Benchmark for KNbO(P2O7) (P21/c)

Volume: calculated: DFT-r2SCAN 15 Å³/atom | measured: 14.96 Å³/atom (diffraction)